Computed values

According to r2SCAN+rVV10, CuMg₂AlTe₄ (space group Pmn2₁, No. 31) has a cell volume per atom of 30.2 Å³ per atom.
According to r²SCAN, ScNi4Sn (space group F-43m) has a cell volume per atom of 13.3 Å³ per atom. In experiments on ScNi4Sn (F-43m), the volume is 13.67 Å³/atom (diffraction).
At the r2SCAN+rVV10 level, δ-molybdenum mononitride (space group P6₃mc, No. 186) shows a cell volume per atom of 10.0 Å³ per atom. In experiments on MoN (P63mc), the volume is 10.01 Å³/atom (diffraction).
According to r²SCAN, Mg₁₅Hf₄₈FeN₁₆ (space group Fmm2, No. 42) has a cell volume per atom of 17.6 Å³ per atom.
According to r2SCAN+rVV10, AgCd₃GaS₅ (space group P1, No. 1) has a cell volume per atom of 23.5 Å³ per atom.
At the r²SCAN level, MgZn15Ge16P32 (space group I-4) shows a cell volume per atom of 20.0 Å³ per atom.
At the r2SCAN+rVV10 level, C-type lutetium disilicate shows a cell volume per atom of 12.5 Å³ per atom. In experiments on Lu2Si2O7 (C2/m), the volume is 12.51 Å³/atom (293 K, diffraction).
According to r2SCAN+rVV10, Ag₃Ge₅P₆ (space group I4̄3m, No. 217) has a cell volume per atom of 19.6 Å³ per atom. In experiments on it, the volume is 19.64 Å³/atom (diffraction).
At the r2SCAN+rVV10 level, LiInSnSe₄ (space group I4̄, No. 82) shows a cell volume per atom of 27.9 Å³ per atom.
According to r²SCAN, Sc2CoCuSn2 (space group P3m1) has a cell volume per atom of 18.9 Å³ per atom.
According to HSE06+D3, Ag2HgSnTe2Se2 (space group C2) has a cell volume per atom of 29.3 Å³ per atom.
According to r²SCAN, AgCoS₂ (space group I4̄2d, No. 122) has a cell volume per atom of 19.7 Å³ per atom.
According to r2SCAN+rVV10, Ba₂NiRh (space group R3m, No. 160) has a cell volume per atom of 33.0 Å³ per atom.
At the r²SCAN level, Nb₄ON₃ (space group I4/mmm, No. 139) shows a cell volume per atom of 10.8 Å³ per atom.
According to r²SCAN, tetragonal MnV₂O₄ (space group I4₁/amd, No. 141) has a cell volume per atom of 10.9 Å³ per atom. As measured, MnV2O4 (Fd-3m) has a volume of 11.04 Å³/atom (diffraction).
According to r²SCAN, hexagonal FeInO₃ has a cell volume per atom of 11.7 Å³ per atom. Measurements on it find a volume of 11.67 Å³/atom (296 K, diffraction).